At the HSE level, tetragonal Sr<sub>4</sub>SSe<sub>3</sub> (P4/mmm) shows a unit-cell parameter a of 4.397 Å, a c of 12.43 Å, a mass density of 4.280 g/cm3 and an average nearest-neighbour interatomic distance of 3.076 Å. At the r²SCAN level, trigonal V<sub>2</sub>MnBaK<sub>2</sub>O<sub>8</sub> (P-3m1) ((11-20) in-plane biaxial strain of +2%) shows a unit-cell parameter a of 5.762 Å, a c of 7.505 Å, a mass density of 3.916 g/cm3, an average nearest-neighbour interatomic distance of 1.960 Å, a shortest V–neighbor distance in the first coordination shell of 1.686 Å and a longest V bond length in the first coordination shell of 1.737 Å. When unstrained V2MnBaK2O8 (P-3m1) is measured, a = 5.734, c = 7.386 Å (293 K, diffraction). At the r²SCAN+D3(BJ) level, BaAu2Bi4 (Cmmm) shows a unit-cell parameter a of 4.704 Å, a cell length b of 18.90 Å, a c of 4.651 Å, a mass density of 10.98 g/cm3 and an average nearest-neighbour interatomic distance of 2.977 Å. According to HSE, Sr2BiSbO6 (R-3) (at 12 GPa) has a unit-cell parameter a of 5.877 Å, a c of 13.73 Å, a mass density of 7.301 g/cm3, an average nearest-neighbour interatomic distance of 2.085 Å, a shortest Sb–neighbor distance in the first coordination shell of 1.961 Å and a longest Sb bond length in the first coordination shell of 1.961 Å. At the HSE06+D3 level, C20H18 (C2) shows a unit-cell parameter a of 11.96 Å, a cell length b of 4.568 Å, a c of 13.36 Å, a mass density of 1.261 g/cm3, an average nearest-neighbour interatomic distance of 1.116 Å and a β (conventional cell) of 111.2 degrees. In experiments on it, a = 12.057, b = 4.742, c = 13.08 Å (single crystal, 130 K, single-crystal X-ray diffraction, on the paper's own axes). According to r²SCAN, orthorhombic Ni<sub>2</sub>ZnLu<sub>2</sub> (Immm) (uniaxial strain ∥ [100]: -1.5%) has a unit-cell parameter a of 4.067 Å, a cell length b of 5.297 Å, a c of 7.915 Å, a mass density of 10.38 g/cm3, an average nearest-neighbour interatomic distance of 2.568 Å and a shortest Lu–neighbor distance in the first coordination shell of 2.758 Å. At the GGA-PBEsol level, KCN (Cc) shows a unit-cell parameter a of 7.324 Å, a cell length b of 4.425 Å, a c of 8.655 Å, a mass density of 1.631 g/cm3, an average nearest-neighbour interatomic distance of 1.722 Å and a β (conventional cell) of 109.0 degrees. In experiments on KCN (Fm-3m), the density is 1520 kg/m³ (289 K). According to GGA-PBEsol, tetragonal Mn<sub>4</sub>CrNb<sub>5</sub> (P4/mmm) has a unit-cell parameter a of 3.032 Å, a c of 15.18 Å, a mass density of 8.765 g/cm3 and an average nearest-neighbour interatomic distance of 2.622 Å. According to r²SCAN, monoclinic CaSrP<sub>4</sub> (C2) (at p = 3 GPa) has a unit-cell parameter a of 6.581 Å, a cell length b of 5.438 Å, a c of 7.370 Å, a mass density of 3.300 g/cm3, an average nearest-neighbour interatomic distance of 2.438 Å and a shortest Ca–neighbor distance in the first coordination shell of 2.828 Å. At the r²SCAN level, trigonal Al<sub>5</sub>CuIrTi (P3m1) shows a unit-cell parameter a of 4.200 Å, a c of 8.032 Å, a mass density of 5.936 g/cm3, an average nearest-neighbour interatomic distance of 2.532 Å, a shortest Ir–neighbor distance in the first coordination shell of 2.474 Å and a longest Ir bond length in the first coordination shell of 2.864 Å. According to HSE, Sr4As2ClBr (P-1) (at 3 GPa) has a unit-cell parameter a of 8.664 Å, a cell length b of 8.756 Å, a c of 8.736 Å, a mass density of 4.330 g/cm3, an average nearest-neighbour interatomic distance of 3.021 Å and a shortest Br–neighbor distance in the first coordination shell of 3.115 Å. At the r²SCAN level, monoclinic Ba<sub>2</sub>CPNIBr (Pm) shows a unit-cell parameter a of 8.453 Å, a cell length b of 5.100 Å, a c of 10.73 Å, a mass density of 3.901 g/cm3, an average nearest-neighbour interatomic distance of 2.407 Å and a β (conventional cell) of 97.65 degrees. According to r²SCAN, 15R-zinc monosulfide ((0001) in-plane biaxial strain of +1.5%) has a unit-cell parameter a of 3.865 Å, a c of 46.32 Å, a mass density of 4.051 g/cm3, an average nearest-neighbour interatomic distance of 2.340 Å, a shortest S–neighbor distance in the first coordination shell of 2.337 Å and a longest S bond length in the first coordination shell of 2.355 Å. When unstrained ZnS (15R, R3m) is measured, a = 3.82, c = 46.8 Å (hexagonal axes). When unstrained ZnS (phase not stated) is measured, the density is 4.102 g/cm³. According to r²SCAN+D3(BJ), C34H42N6NiS4 (P-1) (at 1.5 GPa) (remark: doubtful: two programs disagree under rVV10) has a unit-cell parameter a of 6.504 Å, a cell length b of 8.109 Å and a c of 15.78 Å. According to r²SCAN, tetragonal MnRuLaSi<sub>2</sub> (I-4m2) has a unit-cell parameter a of 4.097 Å, a c of 10.57 Å, a mass density of 6.570 g/cm3 and an average nearest-neighbour interatomic distance of 2.580 Å. According to r²SCAN, Ru2Co3Ni (Pm) (at 3 GPa) has a unit-cell parameter a of 6.033 Å, a cell length b of 2.587 Å, a c of 9.277 Å, a mass density of 10.38 g/cm3, an average nearest-neighbour interatomic distance of 2.471 Å and a shortest Ni–neighbor distance in the first coordination shell of 2.451 Å. According to HSE, orthorhombic SnGa<sub>2</sub>MgN<sub>4</sub> (Pmm2) has a unit-cell parameter a of 3.287 Å, a cell length b of 6.592 Å, a c of 4.656 Å, a mass density of 5.571 g/cm3, an average nearest-neighbour interatomic distance of 1.969 Å and a shortest Ga–neighbor distance in the first coordination shell of 1.891 Å. According to r²SCAN, tetragonal RuCaBa<sub>2</sub>O<sub>6</sub> (I4/m) (remark: not the ground state) has a unit-cell parameter a of 5.904 Å, a c of 8.366 Å, a mass density of 5.829 g/cm3 and an average nearest-neighbour interatomic distance of 2.143 Å. According to HSE, tetragonal Zn<sub>2</sub>SnCdTe<sub>4</sub> (I-4) ((001) in-plane biaxial strain of +0.75%) has a unit-cell parameter a of 6.629 Å, a c of 12.56 Å, a mass density of 5.250 g/cm3, an average nearest-neighbour interatomic distance of 2.750 Å, a shortest Cd–neighbor distance in the first coordination shell of 2.877 Å and a longest Cd bond length in the first coordination shell of 2.877 Å. According to GGA-PBEsol, monoclinic InSc<sub>2</sub>YN<sub>4</sub> (P2/m) has a unit-cell parameter a of 5.623 Å, a cell length b of 3.275 Å, a c of 5.692 Å, a mass density of 5.890 g/cm3, an average nearest-neighbour interatomic distance of 2.274 Å and a β (conventional cell) of 109.9 degrees. At the r²SCAN level, cubic Rh<sub>7</sub>W (Fm-3m) shows a unit-cell parameter a of 7.645 Å, a mass density of 13.44 g/cm3 and an average nearest-neighbour interatomic distance of 2.703 Å. According to r²SCAN, monoclinic Sn<sub>5</sub>CdTe<sub>6</sub> (C2/m) has a unit-cell parameter a of 7.737 Å, a cell length b of 13.41 Å, a c of 7.745 Å, a mass density of 6.448 g/cm3, an average nearest-neighbour interatomic distance of 3.123 Å and a β (conventional cell) of 109.4 degrees. At the r²SCAN level, alpha-tungsten monoboride (I4<sub>1</sub>/amd) shows a unit-cell parameter a of 3.133 Å, a c of 16.90 Å, a mass density of 15.59 g/cm3, an average nearest-neighbour interatomic distance of 2.103 Å, a shortest B–neighbor distance in the first coordination shell of 1.887 Å and a longest B bond length in the first coordination shell of 1.887 Å. Measurements on WB (I41/amd) find a = 3.115, c = 16.92 Å (α-MoB type, tetragonal) and a density of 16 g/cm³ (δ, tetragonal). According to r²SCAN+rVV10, tetragonal WSbBi (I4/mmm) has a unit-cell parameter a of 3.241 Å, a c of 29.33 Å, a mass density of 11.09 g/cm3, an average nearest-neighbour interatomic distance of 2.877 Å, a shortest Sb–neighbor distance in the first coordination shell of 2.939 Å and a longest Sb bond length in the first coordination shell of 3.241 Å.